Crystal  Space group  Case  measured  Theory  Remark  Result
NaLuP2O6  R3  -  -  r2SCAN  -  lowest zone-center optical phonon frequency (negative if imaginary) 101.8 1/cm; one-third of the trace of the high-frequency dielectric tensor 3.482; direction-averaged n(0) 1.866
Al$_{2}$GaNP$_{2}$  Imm2  at 4.5 GPa  -  PBEsol  -  volume per atom 16.1 Å³/atom
Cu$_{3}$Pt$_{2}$  R$\bar{3}$m  +2.4% biaxial strain in the (0001) plane, other dimensions held  -  r2SCAN  -  average nearest-neighbor distance ⟨d$_{NN}$⟩ 2.612 angstrom; smallest first-neighbour distance of platinum 2.670 angstrom; longest Pt bond length in the first coordination shell 2.757 angstrom
CaO$_{2}$Sr  R$\bar{3}$m  -  -  PBEsol+D3(BJ)  -  hole effective mass (harmonic mean over directions) 0.809 m0
Cu$_{2}$S$_{2}$SeSi  Imm2  -  -  MN12-SX  -  theoretical band-gap energy 1.39 eV
CoGe$_{2}$IrLa  I$\bar{4}$m2  -  -  PET-OMat-S (machine-learned potential)  -  elastic constant C$_{44}$ 77.25 GPa; polycrystalline Poisson's ratio ν (Hill average) 0.263; v$_{L}$ (polycrystal) 4.535 km s⁻¹; transverse elastic wave velocity in the polycrystal 2.572 km s⁻¹; θ$_{D}$ from the mean sound velocity 323.4 K
CaO$_{8}$Sc$_{4}$Sr  F$\bar{4}$3m  +0.75% biaxial strain in the (110) plane  -  HSE06  -  volume per atom 13.8 Å³/atom
Ba3Sn2O7  Cmmm  -  -  PBEsol  -  volume per atom 15.6 Å³/atom
BrCl$_{5}$N$_{2}$Y$_{4}$  Cm  -  -  PBEsol  -  ε$_{s}$ 8.6
AuC$_{4}$Cs$_{3}$N$_{4}$  R3c  -  -  PBEsol  -  volume per atom 24.8 Å³/atom
B$_{3}$GaN$_{2}$Sb$_{2}$  Imm2  -  -  vdW-DF-cx  -  theoretical band-gap energy 0.00 eV
Cu$_{2}$MgSeSiTe$_{3}$  Cm  -  -  BLYP  -  electron effective mass 0.11 m0
Ge$_{3}$PbTi$_{8}$  Imm2  at 2.5 GPa  -  r²SCAN+SOC  -  volume per atom 16.1 Å³/atom
Ti4Pt4SiGe3  P-43m  -  -  PBEsol  -  formation enthalpy -0.92 eV/atom
Be$_{2}$SSe$_{2}$Te$_{3}$Zn$_{4}$  Cm  -  -  PBEsol  -  hole effective mass (harmonic mean over directions) 0.265 m0; Voigt–Reuss–Hill shear modulus 32.04 GPa; aggregate Young's modulus Y (VRH) 82.01 GPa; highest phonon frequency at q = 0 for the cell used in the calculation 531.4 1/cm; ΔH$_{mix}$ relative to BeZn$_{2}$SeTe$_{2}$ (P3m1) and BeZn$_{2}$SeS$_{2}$ (P3m1) 5.024 meV atom⁻¹; polycrystalline Poisson's ratio ν (Hill average) 0.280
IrMo$_{2}$  I4/mmm  -  -  r²SCAN+SOC  -  formation enthalpy -0.12 eV/atom
Se$_{3}$Sr$_{4}$Te  R$\bar{3}$m  -  -  r²SCAN+D4  -  ε$_{s}$ 10.4
Na3AuI2  I4/mmm  -  -  r2SCAN  -  hole effective mass (harmonic mean over directions) 1.310 m0
AlGa$_{2}$N$_{3}$  P3m1  +3% uniaxial strain along [0001], other dimensions held  -  PET-MAD-S 1.6+D3(BJ) (machine-learned potential)  -  strain energy E$_{s}$ 12.63 meV atom⁻¹; longitudinal stress in uniaxial tension (+) or compression (−) 12.12 GPa
CdTe$_{3}$Zn$_{2}$  Cc  -  -  HSE06  -  theoretical band-gap energy 1.96 eV
scheelite-type barium tungstate  I4$_{1}$/a  -  formation enthalpy = -402 kcal/mol (298 K)  AM05  -  formation enthalpy -2.72 eV/atom
AgF$_{6}$KRbRh  F$\bar{4}$3m  -  -  WC  -  volume per atom 16.1 Å³/atom
CuGaIrPd  F$\bar{4}$3m  at 5 GPa  -  optPBE-vdW  -  D(E) averaged from about 0.2 eV below to about 0.2 eV above E$_{F}$ 0.358 states/eV per atom; average band velocity magnitude at E$_{F}$ 5.623 10⁵ m/s
Au$_{2}$CuPt$_{3}$  P$\bar{3}$m1  -1.5% uniaxial strain along [1-100]  -  r2SCAN  without LO-TO splitting  highest-frequency Γ mode without LO–TO splitting 240 1/cm
HgMg$_{2}$Se$_{5}$Zn$_{2}$  I$\bar{4}$m2  at 1.5 GPa  -  HSE06  -  theoretical band-gap energy 1.99 eV
strontium zinc oxide  R$\bar{3}$m  at 6 GPa  -  r2SCAN  -  lowest zone-center optical phonon frequency (negative if imaginary) 116.3 1/cm
huanzalaite (magnesium tungsten oxide)  -  +2.25% shear strain between [100] and [010]  MgWO4 (P2/c): optical gap = 4.17 eV (at an unstated temperature, by ultraviolet–visible spectroscopy, on a sample made by solid-state reaction)  r2SCAN  -  theoretical minimum direct energy gap 3.897 eV
Ge$_{5}$SSe$_{3}$Te  R3m  -  -  HSE06  -  theoretical band-gap energy 0.67 eV
Ba2Mg2SeS3  Pmm2  -  -  WC  -  theoretical band-gap energy 2.03 eV
GeSi$_{3}$Y$_{4}$  Cm  -  -  PET-OMat-S (machine-learned potential)  -  volume per atom 22.0 Å³/atom
B$_{2}$PbS$_{2}$Se$_{2}$  C2  -  -  TASK  -  hole effective mass (harmonic mean over directions) 0.575 m0
MoPt$_{4}$W  P4/mmm  +1.6% uniaxial strain along [001]  -  HSE06  -  theoretical band-gap energy 0.00 eV